| formula | space group | case | method | remark | result | measured |
|---|---|---|---|---|---|---|
| Ag2Se | Pnma | (010) surface, 9.6 Å film | r2SCAN | - | average nearest-neighbour interatomic distance 2.672 angstrom; slab thickness between the outermost nuclei 8.044 angstrom; min. internuclear distance 2.581 angstrom | - |
| AuAgC4N4 | P2/c | Zn substituting for Ag, 1 in 4 | vdW-DF3-opt2 | - | calculated widest band gap in the vicinity of the Fermi level 2.031 eV; calculated HOMO-LUMO energy gap ΔEHL 0.000 eV | - |
| EuRu2As2 | - | (101) film, about 8 Å thick, with Sb for the outermost As | HSE06 | - | WF 4.7 eV | - |
| tetragonal Zr4PdAg | #123 | - | vdW-DF | doubtful: it includes the strain energy of another functional's geometry | formation energy -0.3 eV per atom | - |
| BaMo6Te8 | R-3 | neutral Mo vacancy, 30-atom cell | LDA | doubtful: the average over energy may be far from the value at the Fermi level itself, and can even change the other way | density of states N(E) averaged over approximately EF ± 0.4 eV 0.407 states/eV per atom | - |
| orthorhombic La2Ni4GeP3 | #35 | - | PBEsol | - | density of states N(E) averaged over approximately EF ± 0.4 eV 0.536 states/eV per atom | - |
| cubic ReSTe | #216 | Ge_Re defect, 1 in 16 | optB86b-vdW | doubtful: the moment doesn't fit the electron count, so bands are partly filled on this k-mesh | calculated HOMO-LUMO energy gap ΔEHL 0.000 eV | - |
| monoclinic Hf4SnS10 | #12 | sheet, 2 layers | MS1 | - | electron affinity χ 5.3 eV | - |
| tetragonal HfPd2Ag | #123 | (110) surface plane, 4.8 Å film | PBEsol | - | density of states N(E) averaged over approximately EF ± 0.2 eV 0.477 states/eV per atom | - |
| SrPtTeO6 | P312 | (11-20) surface, 7.9 Å film | LDA | - | electron affinity χ 5.6 eV | - |
| tetragonal La2Mn2O3Se2 | #139 | (100) surface plane, 8.1 Å film | HSE06 | not the ground state | calculated band gap Eg 0.0 eV | bulk La2Mn2O3Se2 (I4/mmm): optical gap 1.56 eV (single crystal, dark exciton) |
| cubic Ni3Si | #221 | Al_Ni defect, 1 in 24 | PET-OMat-S (machine-learned potential) | - | substitution energy E_sub -0.4 eV | - |